Formula; Space group; System; Functional; Remark; Result; measured
Ta3Pb; I-42m; -4.5% biaxial strain in the (110) plane, other dimensions held; r2SCAN+rVV10; -; density of states within about 0.4 eV of the Fermi level 0.597 states/eV per atom; -
AuGaGeSe4; I-4, #82; -; DFT-HSE06; -; "theoretical smallest direct gap 1.645 eV; hole mass (harmonic mean over directions) 0.301 m_e"; -
CrZn; Pm-3m, #221; -; DFT-r2SCAN; -; volume 14.6 Å³ per atom; -
CdHg3S4; R3m, #160; ε_[1-100] = +1.6%, uniaxial; DFT-PBEsol; -; theoretical band gap 0.00 eV; -
VMnFe; P4/nmm; -; DFT (LDA); doubtful: the cell isn't fully relaxed; "density of states within about 0.2 eV of the Fermi level 1.037 states/eV per atom; spin polarisation near the Fermi level 0.41 %; largest spin moment on one atom 0.909 μB"; -
Ag2Pd5Te; I4mm, #107; ε_[001] = -1.2%, uniaxial; HISS; -; volume 16.6 Å³ per atom; -
kotulskite (PdTe); P63/mmc; +2.25% shear strain between [1-100] and [0001]; DFT-PBEsol; -; "density of states within about 0.2 eV of the Fermi level 0.493 states/eV per atom; mean Fermi velocity 6.033 10⁵ m/s; energy relative to the unstrained cell 0.689 meV/atom; shear stress 0.472 GPa"; -
Mo2Se2Te4V; P3m1, #156; -; rVV10; -; volume 25.4 Å³ per atom; -
A15 SnV3; -; -; DFT-r2SCAN; -; volume 15.1 Å³ per atom; volume 14.99 Å³/atom (diffraction)
CHf6N2; P-31m, #162; biaxial ε_∥ = -0.5%, (10-10) plane; DFT-PBEsol; -; "density of states within about 0.2 eV of the Fermi level 0.864 states/eV per atom; energy relative to the unstrained cell 0.947 meV/atom; mean in-plane stress, positive in tension -1.987 GPa"; -
zinc blende HgTe; -; -; DFT-PBEsol; -; "density 7.901 g/cm³; mean distance to the nearest neighbour 2.819 Å; lattice constant a 6.510 Å; shortest distance from Hg to another atom 2.819 Å"; density 8.17 g/cm³, a = 6.453 Å (zincblende, 300 K)
FN; P-1, #2; -; rev-vdW-DF2; doubtful; theoretical band gap 3.13 eV; -